DFT results

Compound, Space group, System, measured, Theory, Remark, Result
BiSbSeTe2, "R3m, No. 160", -, -, PBE+D3(BJ), -, unit cell dimension a 4.244 Å; length of lattice vector c 29.53 Å; theoretical density 7.193 g/cm^3; average distance from each atom to its closest neighbor 3.016 Å
Cu2AgPt, "R-3m, No. 166", "+1.6% uniaxial strain along [0001], other dimensions held", -, PET-OMAD-S (machine-learned potential), -, total energy per atom referenced to zero strain 2.595 meV atom⁻¹; uniaxial stress (tension positive) 3.716 GPa
MnP-type CrP, -, +0.75% biaxial strain in the (001) plane, -, PBEsol, -, longest center-to-vertex distance in the P coordination polyhedron 2.579 Å; lattice strain Δd/d_0 of the (001) planes -0.478 %
InScLa2O6, "P2_1/c, No. 14", -, -, PBE, -, unit cell dimension a 8.270 Å; b lattice parameter 5.729 Å; length of lattice vector c 5.921 Å; theoretical density 6.316 g/cm^3; average distance from each atom to its closest neighbor 2.192 Å; interaxial angle β in the conventional cell 90.07 °
Heusler SnMnNi2, "Fm-3m, No. 225", -, saturation moment per atom 1.05 μB (L2_1 Heusler), r2SCAN, -, magnetic moment 1.11 Bohr magnetons per atom
CoAg2MgF7, "Ima2, No. 46", -, -, r2SCAN, -, magnetic moment 0.00 Bohr magnetons per atom
spinel Al2ZnS4, -, -, -, LDA, -, calculated minimum direct band gap 2.321 eV
ZrMo2N3, "P-3m1, No. 164", +2% biaxial strain in the (0001) plane, -, PBEsol, -, N(E) within ~0.4 eV of E_F 0.578 states/eV per atom
TiZr3S8, "Amm2, No. 38", at 3 GPa, -, HSE06, -, calculated band-gap energy 1.30 eV
CrWO6, "P4/mmm, No. 123", -, -, PET-OMat-S (machine-learned potential), -, lowest ω_opt(Γ) (< 0 if imaginary) -276.0 cm⁻¹
marcasite-type OsP2, "Pnnm, No. 58", -, volume 14.64 Å³/atom (diffraction), PBE, -, average volume per atom 15.0 Å³/atom
SnTiSr2O6, "Fm-3m, No. 225", -, -, mBJ, -, conduction-band effective mass 0.49 m₀
SrPbTi2O6, P4/mmm, at 12 GPa, -, PBE, doubtful, hole effective mass (harmonic mean over directions) 1.382 m₀
L12 Co3Ta, "Pm-3m, No. 221", -, -, PBE, without LO-TO splitting, highest phonon wavenumber at q = 0 (without LO–TO splitting) 256 cm⁻¹
rutile GeO2, -, +3.38% shear strain between [110] and [001], "unstrained GeO2 (rutile, P42/mnm): highest zone-centre phonon 870 cm⁻¹ (single crystal, nonpolarized backscattering Raman)", rigid-ion Morse (force field), without LO-TO splitting, highest phonon wavenumber at q = 0 (without LO–TO splitting) 977 cm⁻¹
Sb4SeTe5, R-3m, -, -, PBE+D3(BJ), -, ΔH_f -0.16 eV/atom
W2TeO9, "Cmmm, No. 65", -, -, PET-OMat-S (machine-learned potential), -, average volume per atom 15.4 Å³/atom
Al2CoTi, "I4/mmm, No. 139", -, -, PBEsol, doubtful: it includes the strain energy of another functional's geometry, ΔH_f -0.30 eV/atom
AlInPAs, "Pmm2, No. 25", -1.5% biaxial strain in the (001) plane, -, PBE, -, calculated minimum direct band gap 0.938 eV
P2Se5, "Fdd2, No. 43", +1.2% biaxial strain in the (100) plane, -, PBEsol, -, longest center-to-vertex distance in the Se coordination polyhedron 2.352 Å; lattice strain Δd/d_0 of the (100) planes -0.473 %
CrSBr, -, "ultrathin sheet, +2.4% uniaxial strain in its plane, at right angles to a shortest lattice vector", -, PBE, -, EA 5.54 eV
Bi7Pt4Sb, "R3, No. 146", +3.6% shear strain between [1-100] and [11-20], -, SevenNet-l3i5 (machine-learned potential), -, total energy per atom referenced to zero strain 1.438 meV atom⁻¹; shearing stress 0.490 GPa
ZnSiN2, "P3m1, No. 156", -1.6% uniaxial strain along [1-100], -, HSE06@PBE, -, calculated band-gap energy 2.21 eV
SrNi5, P6/mmm, -, -, PBEsol, -, lowest ω_opt(Γ) (< 0 if imaginary) 98.55 cm⁻¹
Pb2SSe, P4/nmm, -, -, LDA, without LO-TO splitting, highest phonon wavenumber at q = 0 (without LO–TO splitting) 190 cm⁻¹
A15 GaV3, "Pm-3n, No. 223", -, -, PBE, -, magnetic moment 0.14 Bohr magnetons per atom
TaVRu2, P4/mmm, "-2.25% biaxial strain in the (001) plane, other dimensions held", -, PBEsol, -, N(E) within ~0.2 eV of E_F 0.873 states/eV per atom; avg. Fermi velocity v_F 3.937 10⁵ m/s; total energy per atom referenced to zero strain 29.52 meV atom⁻¹; mean in-plane stress (negative in compression) -15.32 GPa
ScGe2SbS5, P3m1, -, -, HSEsol, -, calculated minimum direct band gap 1.084 eV
Sn3Si7, R3m, -2.4% biaxial strain in the (0001) plane, -, PBEsol, -, total energy per atom referenced to zero strain 13.59 meV atom⁻¹; mean in-plane stress (negative in compression) -3.808 GPa
Pb2ZrTiO6, Pmm2, -, -, HSE06, -, calculated minimum direct band gap 3.595 eV
MgGe2O5, P-1, -, -, SevenNet-0 (machine-learned potential), -, ΔH_f -1.95 eV/atom
rutile ZnF2, P42/mnm, +0.8% biaxial strain in the (001) plane, -, LDA, doubtful, hole effective mass (harmonic mean over directions) 1.633 m₀